Computed values

Mn6SnGeC2 (P4/mmm); PBE; volume per atom: 11.3 Å^3/atom
GaAsP₂Te₆ (No. 146); rVV10; ρ: 5.175 g/cm^3; mean distance to the closest neighbouring atom: 2.598 Å; a-axis lattice constant: 7.226 Å; unit cell dimension c: 20.70 Å
ordered NbS₁.₂₅Se₀.₇₅ (No. 156), +3% biaxial strain in the (0001) plane, other dimensions held; r2SCAN (remark: doubtful); electronic DOS in a window of about ±0.4 eV centered on the Fermi energy: 0.698 states/eV per atom
Ta₂PVO₁₀ (No. 6); LDA; volume per atom: 10.6 Å^3/atom
RuGe (P63/mmc), started as wurtzite; B3LYP; calculated band-gap energy: 0.00 eV [expt.: RuGe (B20 cubic, P213): band gap = 0.15 eV (ceramic, electrical resistivity)]
silver subfluoride (Ag2F) (P-3m1); r2SCAN; calculated band-gap energy: 0.00 eV [expt.: band gap = 0 eV (hexagonal, a metal, no gap)]
CdHf₂ (No. 139); PBE (remark: doubtful); unscreened plasma energy averaged over polarisation directions: 3.647 eV; Drude plasma frequency for light polarized along c: 3.354 eV
ordered HgSe₀.₅S₀.₅ (No. 115); PBEsol; ρ: 7.833 g/cm^3; mean distance to the closest neighbouring atom: 2.582 Å; a-axis lattice constant: 4.248 Å; unit cell dimension c: 6.016 Å; average of the 4 shortest interatomic distances from the Hg site: 2.603 Å